According to GGA-PBEsol, Au2TiIn (space group Fm-3m) has a calculated energy gap of 0.00 eV.
At the strained cells' levels (r2SCAN, without spin-orbit coupling) level, Ca2CdSb2 (space group Pnma) shows a DP constant for holes of 1.2 eV.
At the r²SCAN level, the (116) surface of Mg2ZrCu (space group I4/mmm) shows a specific surface energy of 1.46 J/m^2.
At the HSE level, β-Bi2Ti4O11 (remark: without LO-TO splitting) shows a highest-frequency Γ mode without LO–TO splitting of 918 cm-1.
At the a learned potential, harmonic, on a structure that the potential relaxed and DFT didn't level, Ga2SiS (space group I-42d) shows a minimum optical mode frequency at Γ from a machine-learning force field (MLFF, imaginary modes negative) of 83 cm-1, a highest zone-centre mode wavenumber from an ML force field neglecting LO/TO splitting of 418 cm-1, a MLIP-predicted frequency of the softest cell-doubling mode (negative for an unstable mode) of 67 cm-1, a MLIP minimum phonon frequency ω_min (negative if imaginary, otherwise 0) of 0 cm-1, a maximum phonon frequency (machine-learning potential) of 425 cm-1 and a MLIP-predicted mean phonon wavenumber of 228 cm-1.
According to AMSET (on r2SCAN's bands), Bi3SbS6 (space group P21/m) has an electron drift mobility in the photodiode of 36.8 cm²/Vs and a hole mobility in the photodiode of 6.2 cm²/Vs.
At the HSE level, SrSn3Te4 (space group Pm) shows a calculated energy gap of 0.57 eV.
At the GGA-PBEsol level, V5B6 (space group Cmmm) shows a lowest principal resistivity ρ_min at 300 K (phonon scattering only) of 10.03 μΩ cm, a ratio of the resistivity along the least conductive direction to that along the most conductive of 1.42, a phonon-limited electrical resistivity at 77 K from the Ziman formula of 0.40 μΩ cm, a phonon-limited TCR at 300 K of 0.494 % per K, an electron mean free time in the Drude model at 300 K of 24.2 fs and a Drude plasma frequency ω_p from PBEsol of 4.22 eV.
According to GGA-PBEsol, Pt (space group Fm-3m) has a cell volume per atom of 15.0 Å³ per atom. Measurements on Pt (Fm-3m) find a volume of 15.08 Å³/atom (diffraction).
At the HSE level, Ca3Al3N5 (space group P-1) shows a cell volume per atom of 13.2 Å³ per atom.
According to r²SCAN, Hf4CoGa (space group F-43m) has a cell volume per atom of 18.9 Å³ per atom.
At the r2SCANh level, Cu2ZnSiSe4 (space group Pmn21) shows a static dielectric constant of 9.3.
According to Boltzmann equation in r2SCAN+U, V2(SO4)3 (space group P21/c) has a relative contribution of phonon coherences to the lattice thermal conductivity at 300 K (BTE, r2SCAN+U) of 41.00 % and a mean relative phonon linewidth at 300 K (r2SCAN+U) of 3.7 %.
At the r²SCAN level, ZnIn2GeN4 (space group Pmn21) shows a ρ_calc of 6.58 g/cc, a decomposition energy ΔE_d (compound minus competing phases) of 22 meV atom⁻¹ and a cohesive energy of 3.86 eV atom⁻¹.
According to r²SCAN, BaHfN2 (space group P4/nmm) has a calculated minimum direct band gap of 1.66 eV. Measurements on BaHfN2 (P4/nmm) find a smallest direct gap of 2.18 eV (298 K, diffuse reflectance).
According to r²SCAN, Ba3Ir2O9 (space group R-3c) has a phonon mean free path at which the normalized cumulative κ_L reaches 0.5 (BTE with r2SCAN, T = 300 K) of 12.2 nm and a Γ_4ph/Γ_total of heat-carrying phonons at 300 K (r2SCAN, BTE) of 10.8 %.
According to r²SCAN, HgWO4 (space group P2/c) has an elastic shear modulus of 18 GPa and a Young modulus of 50 GPa.
At the r2SCAN+rVV10 level, MgZn2Se3 (space group Cmc21) (temperature: 300) shows a c-axis phonon thermal conductivity κ_ph at T = 300 K (Boltzmann transport equation, r²SCAN meta-GGA) of 12.82 W/mK. Experiment gives MgZn2Se3 (alloy, P63mc) a thermal conductivity of 2.287 W/(m K) (295 K, photopyroelectric calorimetry).
According to r²SCAN, Ba2La2ZnW2O12 (space group R-3) has a ΔH_f of -2.98 eV atom⁻¹.
At the r²SCAN level, the LaGeH(111) surface (space group Pnma) shows an electron work function of 3.82 eV.
According to r²SCAN, the NiWO4(110) surface (space group P2/c) has a specific surface energy of 0.99 J/m^2.
At the r²SCAN level, the Ni5ZnAl2(110) surface (space group Cmmm) (NSP calculation) shows an electron work function of 4.36 eV.
At the GGA-PBEsol level, Zr2Fe3Al (space group P63/mmc) shows a highest spin polarisation of the phonon-limited conductivity along any direction of 0.00 %, a magnitude of the mean phonon-limited current spin polarization of 0.00 % and a lowest principal resistivity ρ_min at 300 K (phonon scattering only) of 101.75 μΩ cm.
At the r2SCAN+rVV10 level, PbSiTe2 (space group Pm) shows a ΔH_f of -0.06 eV atom⁻¹.
At the r2SCAN+rVV10 level, Mg2CdZn2Te5 (space group C2) shows a ρ_calc of 4.92 g/cc, a decomposition energy ΔE_d (compound minus competing phases) of 12 meV atom⁻¹ and a cohesive energy of 2.80 eV atom⁻¹.
According to r²SCAN, the (11-20) surface of Ca4ZnSe5 (space group R3m) has an ionization potential (IP) of 4.93 eV.
According to r²SCAN, wurtzite-derived Mg2PN3 has a κ_L along the highest-κ direction at 300 K (r2SCAN, BTE) of 30.62 W/mK and a κ_L(isotopically pure)/κ_L(natural) − 1 (r2SCAN, 300 K) of 2.53 %.
According to Boltzmann equation in the hybrid HSE06, with Ba's mass set to 87.6, Ba2Hf7O16 (space group R-3) (temperature: 300, mass of: Ba, mass: 87.6) has a HSE06 Boltzmann-transport mean phonon thermal conductivity at 300 K with mass substitution on one element of 4.45 W/mK, a κ_L along the highest-κ_L direction with one element's mass modified (BTE, HSE06, 300 K) of 5.53 W/mK, a lattice thermal conductivity along the least conductive direction at 300 K (BTE, HSE06, atomic mass of one element changed) of 3.91 W/mK, a lattice thermal conductivity anisotropy ratio κ_max/κ_min at 300 K (BTE, HSE06, one element's mass changed) of 1.41, an average isotopically pure lattice thermal conductivity at 300 K (BTE, HSE06, atomic mass of one element changed) of 4.46 W/mK and a phonon ⟨Γ/ω⟩ at 300 K (HSE06, BTE, modified mass for one element) of 2.69 %.
According to Boltzmann equation in PET-MAD, on a structure that the potential relaxed and DFT didn't, Ag2ZnSiO4 (space group Pc) (temperature: 300) has a MLIP-BTE average phonon linewidth normalized by frequency at 300 K of 8.15 %.
According to r2SCAN+rVV10, Sr(SH)Br (space group P63mc) has a K_0 of 25 GPa.
According to Meep, on r2SCAN with the gap of HSE06, Cr8O21 (space group P-1) has a wire-grid polarisation extinction ratio for 365 nm light of 8.3 dB and a transmission of the wire grid at 365 nm of 80 %.
At the r2SCAN+rVV10 level, YCuIn2 (space group Cmcm) shows a ΔH_f of -0.45 eV atom⁻¹.